DFT results

compound & space group & theory & remark & E_f [eV per atom] & experiment \\
\hline
magnesium lead zinc telluride (MgPbZn2Te4) & Amm2, #38 & PET-MAD-S 1.6 (machine-learned potential) & - & -0.6 & - \\
Hf2Mn2Zn & Immm & vdW-DF-C09 & doubtful: it includes the strain energy of another functional's geometry & -0.1 & - \\
Ta3Ni4 & I4/mmm & DFT-PBEsol & - & -0.3 & - \\
Au-In-Bi compound Au6In2Bi & C2/m, #12 & WC & doubtful: it relaxed to a cell whose proportions differ from the given one's by over 8% & 0.0 & - \\
GeMg2O6Si & C2/m, #12 & DFT (r2SCAN) & - & -2.6 & - \\
AsNa2SbZn2 & P-4m2, #115 & hybrid DFT (HSE06) & - & -0.3 & - \\
hafnium ruthenium silicide (HfRuSi) & P-62m, #189 & hybrid DFT (HSE06) & doubtful: it includes the strain energy of another functional's geometry & -1.1 & - \\
strontium indium oxide (Sr6In2O) & Fm-3m, #225 & DFT-PBEsol & - & -0.8 & - \\
Fe-Co-Pd compound FeCo3Pd & P2_1/m, #11 & r²SCAN+rVV10 & doubtful: it includes the strain energy of another functional's geometry & 0.0 & - \\
niobium trisulfide & Cmcm, #63 & DFT (r2SCAN) & doubtful: it includes the strain energy of another functional's geometry & -0.9 & - \\
vanadium tin selenide (VSn4Se10) & P-3m1, #164 & r²SCAN+D3(BJ) & - & -0.5 & - \\
K2PdF3I & Amm2 & DFT-PBEsol & - & -1.9 & - \\
C16H10ZnN4O2 & P-1, #2 & DFT (LDA) & doubtful: it includes the strain energy of another functional's geometry & -0.1 & - \\
scandium tungsten sulfide (Sc4W3S) & Cmmm, #65 & hybrid DFT (HSE06) & - & 0.4 & - \\
Co-Pt-Ni compound CoPtNi4 & C2/m, #12 & DFT-PBEsol & - & 0.0 & - \\
Br3ClGeTl2 & Immm, #71 & PET-OMAD-S (machine-learned potential) & - & -0.8 & - \\
hafnium titanium carbide (HfTiC) & R3m, #160 & DFT-PBEsol & - & -0.7 & - \\
Ir-Mn-Ag compound IrMn3Ag2 & Pm, #6 & DFT-PBEsol & - & 0.3 & - \\
Al2B2GaP5 & R3m, #160 & DFT-PBEsol & - & -0.2 & - \\
YScTe4 & C2/c & DFT (LDA) & doubtful: it includes the strain energy of another functional's geometry & -1.1 & - \\
magnesium sesquicarbide & C2/m, #12 & hybrid DFT (HSE06) & - & 0.2 & Mg2C3 (Pnnm): formation enthalpy = 79.5 kJ/mol (298 K) \\
RuCo2NiAl4 & P4/mmm & DFT (r2SCAN) & doubtful & -0.6 & - \\
LaBiAl2O6 & P4/mmm & AM05 & doubtful: it includes the strain energy of another functional's geometry & -2.8 & - \\
Ir-Al compound IrAl & P2_13, #198 & rev-vdW-DF2 & doubtful: it includes the strain energy of another functional's geometry & -0.7 & IrAl (Pm-3m): formation enthalpy = -0.9613 eV/atom (powder, direct synthesis calorimetry) \\